r2SCAN+D3(BJ) gives HfZrSe4 (space group No. 13) (remark: doubtful) a conduction-band effective mass of 0.50 mₑ. DFT-HSE06 gives the (110) surface plane of aluminum antimonide (AlSb) (space group No. 216) (4.4-Å-thick slab) an electron affinity of 3.52 eV. In experiments on it, the electron affinity is 3.65 eV (single crystal, (110) face, photoelectric threshold minus gap). DFT-PBE predicts that iridium dioxide (IrO2) (space group No. 136) has an average volume per atom of 10.8 Å³/atom. When IrO2 (P42/mnm) is measured, the volume is 10.68 Å³/atom (diffraction). rSCAN predicts that cubic Laves phase Au2Bi (remark: doubtful) has a mean density of states in a window of roughly ±0.4 eV centred on EF of 0.217 states/eV per atom. MACE-MPA-0 (machine-learned potential) predicts that AgBiMo2O8 (space group No. 82) has an average volume per atom of 14.1 Å³/atom. DFT-PBE predicts that neutral antisite Hf on the Zr sublattice (Hf_Zr) in Ba3HfZr2O9 (space group No. 10) (30-atom host supercell) has a calculated width of the largest electronic gap close to EF of 3.368 eV and a calculated E_gap (HOMO-LUMO) of 3.368 eV. DFT-PBE gives the (11-20) surface plane of ScTlSe2 (space group No. 166) (7.8-Å-thick slab) an electron affinity of 3.42 eV. DFT-PBE predicts that Sr2AlIn3S8 (space group No. 6) has a conduction-band effective mass of 0.31 mₑ. HSEsol gives a (11-20) thin film of Na2HCl (approx. thickness: 7 Å, orientation: {110} (parent cubic basis), substitution: I for outermost Cl) a calculated E_gap of 4.27 eV. DFT-PBE gives the (001) surface of rutile SnO2 (space group P42/mnm) (4.9 Å film) a calculated min. direct gap of 0.689 eV. Measurements on bulk SnO2 (P42/mnm) find a band gap of 3.62 eV (300 K). DFT-PBEsol gives vanadium incorporated on the Hf sublattice in HfTiS4 (space group No. 65) (substitution level 1/4) a substitution energy of 2.28 eV. DFT-PBE predicts that the (100) surface plane of KIn2Ga2 (space group No. 139) (9.2-Å-thick slab) has a calculated E_gap of 0.00 eV. HSE06@PBE predicts that the (010) surface plane of β-lithium gallium oxide (9.6-Å-thick slab) has an ionisation energy of 7.80 eV. MACE-MPA-0+D3(BJ) (machine-learned potential) gives an isolated sheet of Hf3ZrSe8 (space group No. 164) (1 monolayer) a formation enthalpy of -1.26 eV per atom. DFT-PBEsol gives the neutral Si self-interstitial (Si_i) in Si3CSn2 (space group No. 156) (24-atom host supercell) a maximum host-atom displacement of 1.589 Å. PET-OMat-S (machine-learned potential) gives S incorporated on the Cl sublattice (S_Cl) in a sheet of cadmium(II) chloride (CdCl2) (substitution level 1/24) a substitution energy of 2.22 eV. DFT-PBE gives Cs2TiBrI2Cl3 (space group Cm) a calculated E_gap of 0.64 eV. PET-MAD-S 1.6 (machine-learned potential) gives the (101) surface of Zr2Ir (space group I4/mcm) (8.5 Å film) a γ_surf of 1.91 J m⁻². WC predicts that AuCdSn2 (space group No. 164) has a mean density of states in a window of roughly ±0.2 eV centred on EF of 0.347 states/eV per atom and an avg. Fermi velocity vF of 8.570 10⁵ m/s. rev-vdW-DF2 gives SnGeSe2 (space group No. 11) an average volume per atom of 25.6 Å³/atom. DFT (LDA) predicts that a (10-10) film of TiCrSb2 (about 14 Å thick, with P for the outermost Sb) has a total magnetic moment per atom of 0.55 μB per atom. MACE-MPA-0+D3(BJ) (machine-learned potential) gives HfPtS4 (space group P2/m) a compression modulus of 50 GPa. DFT-PBEsol gives the (001) surface plane of monoclinic hafnium dioxide (5.2-Å-thick slab) an ionisation energy of 7.18 eV. DFT-PBEsol predicts that the (100) surface plane of umangite (Cu3Se2) (6.2-Å-thick slab) has a mean distance to the closest neighbouring atom of 2.322 Å, a film thickness (nucleus to nucleus) of 5.953 Å and a min. internuclear distance of 2.301 Å. DFT-r2SCAN predicts that the (100) surface plane of FeCoNi (space group No. 12) (5.9-Å-thick slab) (remark: doubtful: it includes the strain energy of another functional's geometry) has a γ_surf of 2.03 J m⁻². optB88-vdW predicts that the (100) surface plane of TaWN2 (space group No. 44) (5.8-Å-thick slab) has a mean density of states in a window of roughly ±0.2 eV centred on EF of 0.619 states/eV per atom. HSE06@PBE predicts that the (110) surface plane of zinc-blende ZnS (space group No. 216) (7.6-Å-thick slab) has a calculated E_gap of 3.63 eV. Measurements on bulk ZnS (β, F-43m) find a band gap of 3.66 eV. DFT-HSE06 gives the (10-10) surface plane of MgZnSe2 (space group No. 186) (7.2-Å-thick slab) an electron affinity of 3.90 eV. DFT-PBEsol predicts that Mg4S2SeTe (space group Cmmm) has an a of 7.720 Å, a unit-cell parameter b of 10.88 Å and a c lattice constant of 3.860 Å. LDA (VWN) predicts that the (110) surface plane of rock-salt nickel monoxide (8.6-Å-thick slab) (remark: doubtful: it includes the strain energy of another functional's geometry) has a γ_surf of 1.23 J m⁻². DFT-r2SCAN predicts that In incorporated on the Bi sublattice (In_Bi) (site 1 of 2) in PtBiSb (space group No. 146) (doped with 12.5% indium) has a mean density of states in a window of roughly ±0.4 eV centred on EF of 0.329 states/eV per atom. DFT-PBE gives Hg3STe2 (space group No. 156) an average volume per atom of 33.4 Å³/atom.